Task: estimate the GGA-PBEsol result for the (010) surface of Pb3SnSSe3 in Cm (4.2 Å film).
Answer: surface energy γ 0.26 J m-2

Q: What does HSE12 give for rhombohedral sodium gadolinium sulfide (NaGdS<sub>2</sub>) in R-3m?
A: The max. atomic spin moment m<sub>s</sub> is 6.874 Bohr magnetons.

Task: estimate the r²SCAN result for selenium incorporated on the sulfur sublattice in triclinic Sc<sub>6</sub>As<sub>3</sub>PS<sub>2</sub> in P-1 (1-in-6 replacement).
Answer: density of states N(E) averaged over approximately E<sub>F</sub> ± 0.4 eV 0.299 states/eV per atom

Task: estimate the GGA-PBEsol result for the (010) surface of InGa4PAs4 in Imm2 (8.1 Å film).
Answer: surface energy γ 0.66 J m-2

Q: What does PET-OMat-S+D3(BJ) (machine-learned potential) give for aluminum incorporated on the germanium sublattice (site 1 of 2) in tetragonal YGe<sub>2</sub>NbO<sub>8</sub> in I-4m2 (1-in-8 replacement)?
A: The substitutional energy is -2.20 eV.

Q: What does r²SCAN+SOC give for the (110) surface of RuRh2Pd in P4/mmm (5.7 Å film) (remark: doubtful)?
A: The density of states N(E) averaged over approximately E<sub>F</sub> ± 0.2 eV is 1.216 states/eV per atom.

Q: What does r²SCAN+rVV10 give for zinc incorporated on the nickel sublattice in tetragonal TiNiAg in I4mm (1-in-9 replacement)?
A: The substitutional energy is 0.43 eV.

Q: What does HSE06 give for the (11-20) face of rhombohedral lead metastannate (PbSnO<sub>3</sub>) in R-3 (8.2-Å-thick slab)?
A: The calculated band gap is 4.16 eV.
When bulk PbSnO3 (Fd-3m) is measured, the band gap is 2.8 eV (powder, UV-vis diffuse reflectance).